Tc2B2C in P6_3/mmc | DFT (r2SCAN) | volume 9.3 Å3/atom
SrPd2Ge2 in I4/mmm | DFT (r2SCAN) | volume 19.9 Å3/atom
Na3Ca2TaO6 in Fddd | DFT (r2SCAN) | volume 12.7 Å3/atom; vs experiment: volume = 12.81 Å³/atom (298 K, diffraction)
Rb4Sr2Sb2O in I4/mmm | r²SCAN+rVV10 | volume 32.0 Å3/atom
K2CoIO6 in I4/mmm | r²SCAN+rVV10 | volume 12.1 Å3/atom
PbNb2O6 in P-3 | r²SCAN+rVV10 | volume 14.3 Å3/atom; vs experiment: PbNb2O6 (R3m): volume = 13.62 Å³/atom (diffraction)
TiNbB4 in P6/mmm | DFT (r2SCAN) | volume 8.9 Å3/atom
SrMgBeSb2 in P3m1 | DFT (r2SCAN) | volume 27.4 Å3/atom
MgInPS in Pmn21 | hybrid DFT (HSE06) | volume 24.3 Å3/atom
layered LiVO2 in R-3m | r²SCAN+U | volume 8.9 Å3/atom
Hf13Pd13Be4Sn12 in R3 | DFT (r2SCAN) | volume 19.7 Å3/atom
Ga2AsSeI in Pmn2_1 | rev-vdW-DF2 | volume 28.1 Å3/atom
ThPtBe in P4/nmm | DFT (r2SCAN) | volume 18.9 Å3/atom
La3Ac3B2N7 in Cm | r²SCAN+rVV10 | volume 16.7 Å3/atom
LiSc2O3 in C2/m | DFT (r2SCAN) | volume 10.3 Å3/atom
Ge3Se2Br2 in Cm | r²SCAN+rVV10 | volume 25.7 Å3/atom